Q: What does HSE06 give for Cu2CoSnSe4 [C2]?
A: The largest spin moment on one atom is 2.491 μB.

Task: estimate the PBE result for CdMgPt4 [P-6].
Answer: computed band gap 0.00 eV

Q: What does r2SCAN give for wurtzite SiGe [P63mc] (+1.2% biaxial strain in the (0001) plane) (remark: without LO-TO splitting)?
A: The highest zone-center phonon frequency is 410 cm-1.
Measurements on Si0.5Ge0.5 (diamond-type random alloy, Fd-3m) find a highest zone-centre phonon of 490 cm⁻¹ (film, 300 K, Raman scattering).

Task: estimate the r2SCAN result for cubic NiCoRuTa [F-43m].
Answer: computed band gap 0.00 eV

Task: estimate the LDA result for TaWCrC [P-3m1].
Answer: density of states within about 0.2 eV of the Fermi level 0.807 states/eV per atom

Task: estimate the rSCAN result for Ba2TiRuO6 [P4/mmm] (+1% biaxial strain in the (100) plane) (remark: doubtful).
Answer: net magnetic moment 0.20 μB/atom

Q: What does PET-MAD-S 1.6 (machine-learned potential) give for tetragonal Na2Rb2PBr [P4mm]?
A: The formation energy is -0.93 eV/atom.

Task: estimate the Tersoff (force field) result for trigonal Ge5Si [P3m1] (+2.25% (11-20) biaxial strain, out-of-plane dimension fixed) (remark: without LO-TO splitting).
Answer: highest zone-center phonon frequency 404 cm-1

Task: estimate the PBEsol result for VC [P-6m2] (+2% biaxial strain in the (0001) plane, other dimensions held).
Answer: mean distance to the nearest neighbour 2.119 Å, shortest distance from C to its first shell of neighbours 2.119 Å and longest distance from C to its first shell of neighbours 2.119 Å

Q: What does PBEsol give for trigonal GaYScN3 [P3m1]?
A: The formation energy is -1.30 eV/atom.

Task: estimate the PBE result for cubic SnNiAg2 [Fm-3m].
Answer: lattice constant a 6.516 Å, density 9.437 g/cm³ and mean distance to the nearest neighbour 2.822 Å

Q: What does PET-OMat-S (machine-learned potential) give for tetragonal GaIn2As3 [I-4m2] (biaxial ε_∥ = +2.4%, (001) plane)?
A: The volume is 28.3 Å³/atom.